First-principles data

compound; space group; system; method; mean atomic volume [Å³ per atom]; experiment
WMoC; No. 156; uniaxially strained by -3% along [1-100]; WC; 12.2; -
CuGaO2; I4mm; at 8 GPa; PBE+D3(BJ); 11.5; CuGaO2 (R-3m) at ambient pressure: volume 11.32 Å³/atom (diffraction)